Computed values

crystal	symmetry	system	theory	remark	result	experimental value
Gd4Pd4Ge3	C2/c	-	PBE+U	-	magnetization M 2.67 μ_B/atom	-
ordered Sn$_{0.75}$Si$_{0.75}$Ge$_{0.5}$C	Cm	+3% biaxial strain in the (001) plane, other dimensions held	DFT (PBEsol)	-	DOS near E$_{F}$ (about ±0.4 eV) 0.130 states/eV per atom; strain-induced change in total energy 22.07 meV/atom; average in-plane stress (σ$_{xx}$ + σ$_{yy}$)/2 (tensile > 0) 6.941 GPa	-
BiSbTe$_{3}$	-	atomically thin sheet	HSE06@PBE	doubtful	valence band maximum below the vacuum level 5.29 eV	-
indium gallium zinc oxide (InGaZnO$_{4}$)	R3m	-0.75% biaxial strain in the (0001) plane	DFT (PBE)	-	strain-induced change in total energy 1.100 meV/atom; average in-plane stress (σ$_{xx}$ + σ$_{yy}$)/2 (tensile > 0) -1.957 GPa	-
Sc$_{3}$In$_{2}$GaN$_{6}$	C2/m	-	DFT-LDA	-	average volume per atom 11.2 A^3/atom	-
ordered AlTe$_{0.5}$Se$_{0.25}$S$_{0.25}$	P3m1	-	PBE+D3(BJ)	-	directional harmonic mean hole mass ⟨1/m$_{h}$*⟩⁻¹ 0.370 mₑ; arithmetic mean of the Voigt and Reuss shear moduli 17.47 GPa; Young's modulus E in the Hill approximation 43.70 GPa; stiffness matrix element C11 83.57 GPa; stiffness matrix element C12 22.60 GPa	-
TaNbNi2Al4	Cm	-	DFT (PBEsol)	-	DOS near E$_{F}$ (about ±0.2 eV) 0.754 states/eV per atom	-
SnReSe$_{4}$	P$\bar{3}$m1	-	PBE+D3(BJ)	-	crystallographic density D$_{x}$ 7.727 g/cm³; average nearest-neighbor distance 2.638 Å; a-axis length 3.571 Å; c-axis length 24.16 Å; ⟨d⟩ from the Re site to its 6 NNs 2.553 Å	-
CoNiSi$_{4}$	R$\bar{3}$m	-	MS2	-	DOS near E$_{F}$ (about ±0.4 eV) 0.186 states/eV per atom	-
half-Heusler hafnium nickel stannide	F$\bar{4}$3m	-4.5% uniaxial strain along [111], other dimensions held	GW (G0W0@PBEsol)	-	calculated energy band gap 0.59 eV	HfNiSn (half-Heusler, F-43m): band gap 0.22 eV (approximate, undoped)
Sc$_{3}$InAl$_{2}$N$_{6}$	Cm	-	DFT (PBE)	doubtful	directional harmonic mean hole mass ⟨1/m$_{h}$*⟩⁻¹ 0.657 mₑ	-
LuNbSe$_{4}$	-	atomically thin sheet, +1.5% uniaxial strain in its plane, at right angles to a shortest lattice vector	DFT (PBE)	-	resulting in-plane strain in the transverse direction -0.241 %	-
BeCd$_{2}$Te$_{3}$	P3m1	-	LAK	-	ΔH$_{f}$ -0.44 eV per atom	-
HfWS$_{8}$	P422	-	MACE-MPA-0 (machine-learned potential)	-	K$_{0}$ 52 GPa	-
zinc silicon nitride (ZnSiN$_{2}$)	R3m	-	PBE+D3(BJ)	-	electron effective mass 0.22 mₑ	-
Nb$_{2}$CAl	R$\bar{3}$m	-	DFT (PBE)	-	average volume per atom 14.9 A^3/atom	-
scandium orthophosphate (ScPO$_{4}$)	I$\bar{4}$	+2.4% biaxial strain in the (001) plane	DFT (PBE)	doubtful	electron effective mass 1.05 mₑ	-
Ge5Sn7	Cm	-	RPBE	-	DOS near E$_{F}$ (about ±0.4 eV) 0.132 states/eV per atom	-
cubic double perovskite Ba$_{2}$BiTaO$_{6}$	-	-	DFT (r2SCAN)	-	calculated energy band gap 3.04 eV	Ba2BiTaO6 (R-3): band gap 3.2 eV (film, 40 nm, optical absorption)
Li$_{13}$Ge$_{5}$	P$\bar{3}$m1	-	DFT (r2SCAN)	-	average volume per atom 14.9 A^3/atom	-
CdMnTe$_{2}$	Cm	+0.75% biaxial strain in the (001) plane	CHGNet 0.3.0 (machine-learned potential)	-	average volume per atom 34.3 A^3/atom	-
NiAgCu$_{2}$In$_{2}$	P$\bar{6}$m2	at 1.5 GPa	DFT (PBE)	-	average volume per atom 16.1 A^3/atom	-
chromium orthoniobate (CrNbO$_{4}$)	Cmmm	+2.25% uniaxial strain along [010]	revPBE	-	DOS near E$_{F}$ (about ±0.2 eV) 0.160 states/eV per atom; near-E$_{F}$ spin polarization 95.16 %; highest spin magnetic moment among all atomic sites 2.788 μ_B	-
FePb$_{2}$TaO$_{6}$	Pmm2	-	DFT (PBE)	-	ΔH$_{f}$ -1.77 eV per atom	-
Ag$_{2}$BiO$_{3}$	Pc	+1.12% shear strain between [100] and [010]	DFT (r2SCAN)	-	directional harmonic mean hole mass ⟨1/m$_{h}$*⟩⁻¹ 1.218 mₑ; strain-induced change in total energy 0.122 meV/atom; shear stress σ$_{s}$ 0.221 GPa	-
BaCa$_{2}$Bi$_{2}$	P$\bar{3}$m1	-	PET-OMat-S (machine-learned potential)	-	ΔH$_{f}$ -0.89 eV per atom	-
Sr$_{3}$MgO$_{4}$	P4/mmm	on the lattice of Ca3MgO4	DFT (PBEsol)	-	K$_{0}$ 213 GPa	-
Cd$_{3}$PbS$_{3}$Se	P3m1	on the lattice of Cd3HgS3Se	hybrid DFT (HSE06)	-	calculated energy band gap 1.89 eV	-
SrZrPd$_{4}$Al$_{4}$	P4mm	-	MACE-MPA-0 (machine-learned potential)	-	average volume per atom 18.7 A^3/atom	-
TaW2ReSe8	Pmm2	+0.8% uniaxial strain along [001]	PBE+D3(BJ)	doubtful	highest spin magnetic moment among all atomic sites 0.129 μ_B	-
tungsten disulphide (WS$_{2}$)	-	atomically thin sheet, -0.8% biaxial strain in its plane	WC	-	E$_{vac}$ − E$_{CBM}$ 3.73 eV	-
La$_{2}$PbTiO$_{6}$	I4/m	-	DFT (PBE)	-	crystallographic density D$_{x}$ 6.996 g/cm³; average nearest-neighbor distance 2.103 Å; a-axis length 5.955 Å; c-axis length 8.420 Å; ⟨d⟩ from the Ti site to its 6 NNs 1.971 Å	-